Computed values

| Compound | Symmetry | System | expt. | Functional | Remark | Result |
|---|---|---|---|---|---|---|
| SnZnAg2S4 | I-42m | - | - | CAM-B3LYP | - | calculated direct band gap 4.083 eV |
| thortveitite-type Sc2Ge2O7 | - | +0.75% biaxial strain in the (100) plane | - | MACE-MPA-0+D3(BJ) (machine-learned potential) | - | energy relative to the unstrained structure 0.864 meV atom⁻¹; direction-averaged in-plane stress σ_ip (positive for tension) 1.455 GPa |
| ZnMoO4 | P2/c | - | highest zone-centre phonon 878 cm⁻¹ (powder, FT-Raman) | PET-OMat-S (machine-learned potential) | without LO-TO splitting | maximum zone-center phonon frequency (no LO-TO splitting) 801 cm^-1 |
| ZnIn4As4S | R3m | - | - | HSE06 | - | calculated band gap 0.54 eV |
| Sn2ZrS3Se3 | P3m1 | +1.5% uniaxial strain along [11-20], other dimensions held | - | r2SCAN+D3(BJ)-ATM | - | energy relative to the unstrained structure 2.070 meV atom⁻¹; axial stress under uniaxial loading (tensile positive) 1.759 GPa |
| In3NSb2 | P3m1 | - | - | r2SCAN | - | E_f 0.16 eV atom⁻¹ |
| Al2AgLiTe4 | I-42m | - | - | r2SCAN+rVV10 | - | E_f -0.59 eV atom⁻¹ |
| Zr2CN4 | P-3m1 | - | - | DD-RSH-CAM | - | calculated direct band gap 3.737 eV |
| VAu3S3Se | R3m | - | - | r2SCAN | - | lowest ω_opt(Γ) (< 0 if imaginary) 22.62 cm^-1 |
| HfZr3Ti2N6 | P-3m1 | - | - | PBEsol+DMFT | - | largest lasting magnetic moment of any d shell in the paramagnetic regime 0.107 Bohr magnetons; max. d-shell μ_inst 1.411 Bohr magnetons; quasiparticle mass renormalisation 1.084 |
| InNi5 | Cmmm | - | - | optB88-vdW | - | density of states within about 0.2 eV of the Fermi energy 1.421 states/eV per atom; spin polarization around the Fermi energy -53.49 %; maximum site-projected spin moment 0.326 Bohr magnetons |
| BiNi6V | P4/mmm | - | - | HSE06 | - | volume 12.2 Å³ per atom |
| BiBa2SbO5 | P21 | - | - | r2SCAN+D4 | doubtful | hole effective mass m_h* harmonically averaged over directions 2.167 m_0 |
| RhRuReGe | F-43m | - | - | r2SCAN | - | volume 14.3 Å³ per atom |
| Zn3Hg2Pb2Te7 | R3m | - | - | SOGGA | - | E_f -0.16 eV atom⁻¹ |
| Be2Br3I | Cm | - | - | LDA | - | volume 26.6 Å³ per atom |